orthorhombic BaCaBi2O4I2 (Amm2), ε_biax = +1% in the (001) plane by SevenNet-0 (machine-learned potential) -> strain energy 1.435 meV atom⁻¹, ⟨σ_∥⟩ (tension positive) 0.936 GPa
Ga2Al2N3P (Cmm2) by r2SCAN0 -> calculated E_g 1.74 eV
cubic MgYPt2 (Fm-3m) by DFT-LDA -> K_0 131 GPa
trigonal InAlPAs (P3m1) by GGA-PBEsol -> average volume per atom 24.1 Å^3/atom
tetragonal CaMgO2 (P4/nmm) by AM05 (remark: without LO-TO splitting) -> top zone-centre optical mode 674 cm⁻¹
LiZrPdGa (F-43m) by SCAN -> average volume per atom 15.5 Å^3/atom
monoclinic MgBe3H4F4 (C2) by r²SCAN (remark: doubtful: the cell and its end members may not have kept one structure) -> ΔE_mix vs. I212121 BeHF and I212121 MgHF 0.624 meV atom⁻¹
orthorhombic SnGe8Si3 (Pmm2) by vdW-DF-cx (remark: doubtful: it includes the strain energy of another functional's geometry) -> ΔE_f 0.04 eV atom⁻¹
monoclinic CdAl2Te2Se2 (C2) by GGA-PBEsol -> static dielectric constant ε_0 10.2
triclinic Li3MgSc4Pt4 (P-1) by GGA-PBEsol -> average volume per atom 17.0 Å^3/atom
tetragonal Ga2AsSb (P-4m2), +2.25% biaxial (001) strain at constant perpendicular cell length by PET-OMAD-S+D3(BJ) (machine-learned potential) -> strain energy 9.875 meV atom⁻¹, ⟨σ_∥⟩ (tension positive) 2.727 GPa
monoclinic Pb2SiS4 (P2_1/m) by HSE -> calculated E_g 2.57 eV
cubic SrAlF6 (Fm-3m), lattice parameters set to CaAlF6 values by DFT-LDA -> density of states within about 0.2 eV of the Fermi energy 1.389 states/eV per atom
tetragonal YNbO4 (I41/a) by SevenNet-l3i5 (machine-learned potential) -> ΔE_f -3.09 eV atom⁻¹
tetragonal GaN (P4_2/mnm), 4 GPa by evGW@r2SCAN -> calculated minimum vertical band gap 3.667 eV [observed: GaN (wurtzite, P63mc) at ambient pressure: band gap 3.39 eV (298 K)]
α-Zn2V2O7, ε_biax = +2% in the (001) plane by GGA-PBEsol -> strain energy 3.184 meV atom⁻¹, ⟨σ_∥⟩ (tension positive) 1.955 GPa
TiNi2P2 (I4/mmm), on the lattice of ScNi2P2 by PBEsol+DMFT -> calculated E_g 0.00 eV
orthorhombic MgGeZn2S4 (Pmm2) by HSE -> density 2.947 g/cm³, mean NN distance 2.373 angstrom, lattice parameter a 3.834 angstrom, cell parameter along the b axis 8.820 angstrom, lattice constant c 5.931 angstrom, mean S–neighbor distance (4 nearest neighbors) 2.446 angstrom
orthorhombic LaZr3 (Pmm2) by GGA-PBEsol -> ΔE_f 0.14 eV atom⁻¹
HfTi2AlC4 (Pmmm) by PET-OMAD-S (machine-learned potential) -> K_0 217 GPa
r-BN (R3m), ε_biax = +1.5% in the (0001) plane by GFN1-xTB (tight binding) -> strain energy 13.37 meV atom⁻¹, ⟨σ_∥⟩ (tension positive) 14.92 GPa
tetragonal Co2WSi3 (P-4m2) by r²SCAN (remark: without LO-TO splitting) -> top zone-centre optical mode 413 cm⁻¹
hexagonal PbTe (P6_3/mmc) by r²SCAN -> average volume per atom 35.4 Å^3/atom [observed: PbTe (Fm-3m): volume 33.73 Å³/atom (diffraction)]
rhombohedral K5AuP2 (R-3m) by DFT-LDA -> calculated minimum vertical band gap 0.986 eV
trigonal MgCdZn2Te4 (P3m1) by PET-OMat-S+D3(BJ) (machine-learned potential) (remark: without LO-TO splitting) -> top zone-centre optical mode 282 cm⁻¹
monoclinic PdPt3Ag2S6 (C2/m) by TPSSh -> average volume per atom 18.7 Å^3/atom
tetragonal ZrSi4C5 (I-4) by LAK (remark: doubtful: it includes the strain energy of another functional's geometry) -> ΔE_f -0.16 eV atom⁻¹
tetragonal SnGe2SiO8 (P-4) by GGA-PBEsol -> lowest optical-branch frequency at the BZ center (negative for an imaginary mode) 30.39 cm⁻¹, mean clamped-ion dielectric constant 2.755, n_avg (long-wavelength limit, mean over directions) 1.660, Δn (n_e − n_o) 0.040
monoclinic Pd4AuSn (C2) by r²SCAN -> mean Pd–neighbor distance (12 nearest neighbors) 2.836 angstrom
Nb3TaMo4 (P4/mmm) by MACE-MPA-0 (machine-learned potential) -> K_0 259 GPa
trigonal SrMn2As2 (P-3m1) by HSE (remark: not the ground state; doubtful: it relaxed to a cell whose proportions differ from the given one's by over 8%) -> lowest optical-branch frequency at the BZ center (negative for an imaginary mode) 90.98 cm⁻¹
tetragonal ZrTiCu4In2 (P4/mmm) by AM05 -> average volume per atom 15.3 Å^3/atom